Simulation summary

* cubic ZrCo2 in Fd-3m, cubic, (001) biaxial strain, ε = +1%: PET-OMat-S (machine-learned potential) volume 13.8 Å³ per atom [measured: unstrained ZrCo2 (Fd-3m): volume 13.89 Å³/atom (diffraction)]
* rhombohedral FePdNi2 in R3m, rhombohedral, -3% [0001] uniaxial strain: WC net magnetization 1.09 μB/atom
* tetragonal SrAu2As2 in P4/nmm, tetragonal: GGA-PBEsol computed band gap 0.00 eV
* monoclinic CoCrV2O8 in C2/m, monoclinic: PBE+U lattice constant a 9.917 Å, b 9.027 Å, c-axis length 6.959 Å, angle between the a and c axes of the conventional cell 107.6 deg
* orthorhombic W2CoB2 in Immm, orthorhombic: PET-MAD-S 1.6 (machine-learned potential) volume 10.2 Å³ per atom [measured: volume 10.26 Å³/atom (diffraction)]
* monoclinic YGaAl2N4 in Pm, monoclinic: r²SCAN static k value 10.5
* rhombohedral In2PSb in R3m, rhombohedral, +1.2% [1-100] uniaxial strain: SevenNet-l3i5 (machine-learned potential) E_strained − E_unstrained 0.713 meV/atom, axial stress under uniaxial loading (tensile positive) 0.600 GPa
* cubic RbKMg2F6 in Fm-3m, cubic: vdW-DF2 K0 69 GPa
* rhombohedral Si7C6Ge in R3m, rhombohedral: LDA (remark: doubtful: the k-mesh, or the interpolation on it, may be too coarse) average DOS within approximately ±0.4 eV of the Fermi level 0.127 states/eV per atom
* monoclinic Li7Mn4CoO12 in C2, monoclinic: GGA-PBEsol (remark: not the ground state) volume 8.4 Å³ per atom
* tetragonal Ba2HfO4 in I4/mmm, tetragonal: WC volume 16.5 Å³ per atom
* cubic CaRuO3: SevenNet-0 (machine-learned potential) K0 173 GPa